| Crystal | Space group | System | Functional | Remark | Result | experiment |
|---|---|---|---|---|---|---|
| Ti-W compound TiW | #59 | - | PBE | - | density of states within about 0.2 eV of the Fermi level 1.272 states/eV per atom | - |
| Cu-In compound Cu2In5 | #139 | - | PET-OMat-S (machine-learned potential) | without LO-TO splitting | highest zone-center phonon 137 cm-1 | - |
| WMo | Cmmm | -3% biaxial strain in the (100) plane | PBE | - | volume 15.4 Å³/atom | - |
| WSSe | #187 | biaxially strained by +2.4% in the (0001) plane, cell otherwise fixed | r²SCAN+D3(BJ) | - | energy relative to the unstrained cell 18.27 meV/atom; mean in-plane stress, positive in tension 6.013 GPa | - |
| V4TaC5 | I4/mmm | - | MS2 | - | density of states within about 0.2 eV of the Fermi level 0.512 states/eV per atom | - |
| WTiO4 | Cmmm | +0.75% uniaxial strain along [001] | LDA | - | longest distance from W to its first shell of neighbours 2.002 Å; mean transverse strain -0.229 % | - |
| GeS2 | #137 | - | PBE+D3(BJ) | - | computed band gap 1.04 eV | GeS2 (amorphous): optical gap = 3.07 eV (298 K, Tauc gap) |
| CuCo2 | C2/m | - | EAM (force field) | - | shear modulus (Hill average) 61.81 GPa; Young's modulus (Hill average) 163.8 GPa; Poisson's ratio (Hill average) 0.325; longitudinal speed of sound in a polycrystal 5.189 km/s; transverse speed of sound in a polycrystal 2.643 km/s; elastic Debye temperature 392.4 K | - |
| Rb4FeGe2O7 | #2 | - | PBE+U | - | magnetic moment 0.29 μB/atom | - |
| thallium gallium bismuth iodide TlGaBiI | #186 | - | PET-OMAD-S (machine-learned potential) | - | elastic constant C44 8.01 GPa | - |
| Ga2PAs | Pmn21 | +1.6% uniaxial strain along [010] | PBEsol | - | lattice constant a 3.924 Å; lattice constant b 7.978 Å; lattice constant c 5.495 Å; density 4.736 g/cm³; mean distance to the nearest neighbour 2.384 Å; shortest distance from Ga to its first shell of neighbours 2.367 Å | - |
| Mg3GaAlO6 | R3m | - | r2SCAN | - | electron effective mass 0.37 m_e | - |
| titanium vanadium silicide Ti3V2Si3 | #193 | - | PW91 | - | density of states within about 0.4 eV of the Fermi level 0.686 states/eV per atom | - |
| ordered Ta0.5Nb0.5N | #44 | - | PET-MAD-S 1.6 (machine-learned potential) | - | volume 10.9 Å³/atom | - |
| Co-Ag-Ni compound CoAgNi | #156 | -0.75% uniaxial strain parallel to [0001] | PBEsol | doubtful | lattice constant a 2.630 Å; lattice constant c 6.329 Å; density 9.880 g/cm³; mean distance to the nearest neighbour 2.464 Å; shortest distance from Ag to its first shell of neighbours 2.630 Å; longest distance from Ag to its first shell of neighbours 2.724 Å | - |
| cubic LaAlO3 | #221 | - | GW (G0W0@PBE) | - | computed smallest direct gap 4.790 eV | LaAlO3 (R-3c): band gap = 5.6 eV (single crystal, optical measurement) |
| Pb5Ge3O8 | #8 | biaxially strained by -3% in the (010) plane, cell otherwise fixed | rev-vdW-DF2 | - | energy relative to the unstrained cell 8.014 meV/atom; mean in-plane stress, positive in tension -2.562 GPa | - |
| Ag-Pd-Sn compound Ag2PdSn | #6 | (100) biaxial strain, ε = -0.5% | PBEsol | - | density of states within about 0.2 eV of the Fermi level 0.358 states/eV per atom; energy relative to the unstrained cell 0.372 meV/atom; mean in-plane stress, positive in tension -0.813 GPa | - |
| Nb-Mo-Pt-Al compound Nb3Mo3PtAl | #25 | - | PET-MAD-S 1.6 (machine-learned potential) | - | lowest optical phonon at the zone centre (negative if imaginary) 106.2 cm⁻¹ | - |
| Sb4STe5 | Pm | +1.5% uniaxial strain along [001] | PBE+D3(BJ) | - | longest distance from Te to its first shell of neighbours 3.201 Å | - |
| Co-Ni-Ag compound Co2Ni2Ag | #166 | - | PET-OMat-S (machine-learned potential) | without LO-TO splitting | highest zone-center phonon 281 cm-1 | - |
| Ca2OF2 | #65 | - | PET-OMat-S (machine-learned potential) | doubtful: it relaxed to a cell whose proportions differ from the given one's by over 8% | volume 15.7 Å³/atom | - |
| titanium rhenium molybdenum sulfide Ti2ReMoS8 | #156 | - | PBE+D3(BJ) | - | density of states within about 0.4 eV of the Fermi level 0.336 states/eV per atom; largest spin moment on one atom 0.417 μB | - |
| indium gallium aluminum antimonide InGa2AlSb4 | #160 | (0001) biaxial strain, ε = +3% | r2SCAN | - | strain normal to the (0001) plane -1.410 % | - |